DFT results

When Cu3Ti-type Cu₃Sn is calculated with SevenNet-0 (machine-learned potential), the volume is 14 Å³ per atom. In the lab, it shows a volume of 14.05 Å³/atom (diffraction).

We ran DFT-r2SCAN on Hf₅N₆Zr (space group P2/m) (-0.5% uniaxial strain parallel to [010]) and found that its longest distance from N to its first shell of neighbours is 2.315 Å and its mean transverse strain is 0.142 %.